Calculated properties

ZrTa4C5 (space group C2/m), +0.8% biaxial strain in the (001) plane / r²SCAN / average volume per atom 11.6 A^3/atom
WSe3 (space group P4/nmm) / r²SCAN+rVV10 / average volume per atom 33.5 A^3/atom
Heusler FeCo2In (space group Fm-3m) / PBEsol / average volume per atom 12.7 A^3/atom; vs expt.: volume 11.67 Å³/atom (diffraction)
BAlAsSb (space group P3m1) / rSCAN / average volume per atom 21.0 A^3/atom
Ti2SiGe (space group C2/m), +2% biaxial strain in the (001) plane / PBEsol / average volume per atom 15.2 A^3/atom
RbO3Cl (space group R3m) / r²SCAN / average volume per atom 17.3 A^3/atom; vs expt.: volume 17.51 Å³/atom (diffraction)
ScPd (space group Pm-3m) / MACE-MPA-0 (machine-learned potential) / average volume per atom 18.2 A^3/atom; vs expt.: volume 17.69 Å³/atom (diffraction)
Ag3In (space group P-3m1), +2.4% biaxial strain in the (0001) plane / LAK / average volume per atom 21.6 A^3/atom; vs expt.: unstrained Ag3In (Pm-3m): volume 17.79 Å³/atom (diffraction)
zinc-blende SnGe / PBEsol+SOC / average volume per atom 28.8 A^3/atom
Si2SSe3 (space group C2) / MACE-MPA-0 (machine-learned potential) / average volume per atom 26.5 A^3/atom
AlCo6Ge3Si3 (space group P-6m2), at 3 GPa / PBE / average volume per atom 12.3 A^3/atom
Sr2ZrTiO6 (space group P4/mmm) / PBE / average volume per atom 13.4 A^3/atom
TaZr2CN2 (space group P3m1), at 6 GPa / PET-OMat-S (machine-learned potential) / average volume per atom 11.6 A^3/atom
A15 Nb3Ga / PBEsol / average volume per atom 16.8 A^3/atom; vs expt.: volume 17.21 Å³/atom (diffraction)
MgZn2Te3 (space group Imm2) / SevenNet-l3i5 (machine-learned potential) / average volume per atom 31.2 A^3/atom
Pd2NiPtGe4 (space group Pm), -3% biaxial strain in the (100) plane / PBEsol / average volume per atom 14.9 A^3/atom